Computed values

Formula	Symmetry	Case	Functional	Remark	Result	observed
6H-ZnS	P63mc	(10-10)-oriented surface, 7.8-Å-thick slab	PBE	-	ionization energy 5.12 eV	ZnS (phase not stated): ionisation energy = 7.5 eV (photothreshold)
Ta3Zr2NbN3	Cm	-	PBE	-	density of states within about 0.4 eV of the Fermi level 0.359 states/eV per atom	-
Bi2BrCl2I3	-	sheet	HSE06@PBE	doubtful	ionization energy 7.33 eV	-
C	Fmmm	P_C center, 1 of 48 replaced	r2SCAN+rVV10	doubtful: the moment doesn't fit the electron count, so bands are partly filled on this k-mesh	calculated gap between filled and empty levels 0.000 eV	-
InBP2	R3m	-	MACE-MPA-0 (machine-learned potential)	-	volume 18.3 Å³/atom	-
tetragonal AgInSe2	-	(110)-oriented surface, 4.4-Å-thick slab	PBE+D3(BJ)	-	electron affinity 4.05 eV	-
AuAg3	Cmmm	N_i^0 center, supercell of 32 atoms	LDA	doubtful	density of states within about 0.4 eV of the Fermi level 0.301 states/eV per atom	-
Ga6N2As3Sb	Cm	-	RPBE	-	density of states within about 0.4 eV of the Fermi level 0.122 states/eV per atom	-
Sb2Te3	R-3m	two-dimensional crystal, 3-layer slab	revPBE+D3(BJ)	-	calculated band gap 0.25 eV	bulk Sb2Te3 (rhombohedral tetradymite-type, R-3m): band gap = 0.24 eV (300 K, tunnelling spectroscopy)
RbBr	-	(001) thin film, t ≈ 10 Å, outermost Rb atoms replaced with Cs	rSCAN	-	ionization energy 5.73 eV	-
WC-type TaC	-	-	PBEsol	doubtful: it includes the strain energy of another functional's geometry	formation energy -0.24 eV/atom	TaC (Fm-3m): formation enthalpy = -143.6 kJ/mol (298 K)
BaSrHgAs2	P3m1	(11-20)-oriented surface, 6.9-Å-thick slab	PBE	doubtful: it includes the strain energy of another functional's geometry	surface energy 0.32 J/m2	-
CsCl-type ScRh	-	(110)-oriented surface, 9.0-Å-thick slab	rVV10	-	surface energy 1.77 J/m2	-
LaLuO2S	P3m1	Ca_La center, +1.5% biaxial strain in the (0001) plane (indexed on the ordered cell), 1 in 7	PBEsol+D3(BJ)	-	net spin moment of the cell 1 μB; largest spin moment on one atom 0.199 μB	-
Ba2ZrTiO6	P4mm	N substituting for O (next to 1 Ti), 1 in 24	PBEsol	-	net spin moment of the cell 1 μB; largest spin moment on one atom 0.493 μB	-
gray tin (Sn)	-	(111)-oriented surface, hydrogen-terminated film, 15.1 Å thick	WC	-	density of states within about 0.2 eV of the Fermi level 0.030 states/eV per atom; surface energy relative to the bulk and H2 molecules 0.405 J/m²	-
hexagonal Gd2O3	P-3m1	-	HSE06	-	largest spin moment on one atom 6.844 μB	-
β-Y2Si2O7	C2/m	(110) surface, 10.7 Å film	PBEsol	-	calculated band gap 4.28 eV	-
Zn6SSe5	P3m1	v_Zn^0 center (site 3 of 6), supercell of 48 atoms	PBEsol	-	mean outward shift of the defect site's first shell of neighbours -0.101 Å; largest shift of a host atom 0.102 Å	-
PdCoO2 delafossite	-	-	LDA	-	lattice constant a 2.786 Å; lattice constant c 17.49 Å; density 8.361 g/cm³; mean distance to the nearest neighbour 1.892 Å; mean distance from Pd to its 2 nearest neighbours 1.966 Å	a = 2.83, c = 17.73 Å (3R delafossite, 300 K)
Sb4SeTe5	C2/m	(010)-oriented surface, 6.3-Å-thick slab	PET-MAD-S 1.6 (machine-learned potential)	-	surface energy 0.44 J/m2	-
WAs2	C2/m	(110)-oriented surface, 6.2-Å-thick slab	PBE	-	work function 4.74 eV	-
dyscrasite (Ag3Sb)	Pmm2	Mg_Ag center (site 3 of 3), 1 of 24 replaced	LDA	-	substitution energy -0.70 eV	-
Ti3AlC2	P63/mmc	Mo substituting for Ti (3-fold site), 16.7% Mo	PBE	doubtful: the average over energy may be far from the value at the Fermi level itself, and can even change the other way	density of states within about 0.4 eV of the Fermi level 0.330 states/eV per atom	-